According to r²SCAN, IrRuSn$_6$ in C222$_1$, No. 20 has a cell volume per atom of 21.9 Å3/atom.
According to PBEsol, HgRhSiO4(OH) in Pnma has a cell volume per atom of 10.4 Å3/atom.
According to r²SCAN, Cu3O4 in C2/m has a cell volume per atom of 10.4 Å3/atom.
According to r²SCAN, La$_2$NiSi in Pmc2$_1$, No. 26 has a cell volume per atom of 24.2 Å3/atom.
According to r²SCAN, C$_4$CrTa$_3$ in R-3m, No. 166 has a cell volume per atom of 10.7 Å3/atom.
At the r2SCAN+D4 level, Bi2Ge3Se6 in R3m shows a cell volume per atom of 25.9 Å3/atom.
At the r²SCAN level, NiBO3 in R-3 shows a cell volume per atom of 8.2 Å3/atom.
At the HSE06 level, Tl4Sr5O7 in C2/m shows a cell volume per atom of 20.4 Å3/atom.
According to r²SCAN, LaMn2Ni3 in Cmmm has a cell volume per atom of 15.7 Å3/atom.
According to r2SCAN+rVV10, Ge$_4$HfSc$_2$Se$_9$ in P-1, No. 2 has a cell volume per atom of 24.0 Å3/atom.
At the r2SCAN+rVV10 level, silica in C2/m, No. 12 shows a cell volume per atom of 13.8 Å3/atom. Measurements on SiO2 (P3221) find a volume of 12.55 Å³/atom (diffraction).
At the r²SCAN level, Co$_2$GaGeSb in P3m1, No. 156 shows a cell volume per atom of 14.9 Å3/atom.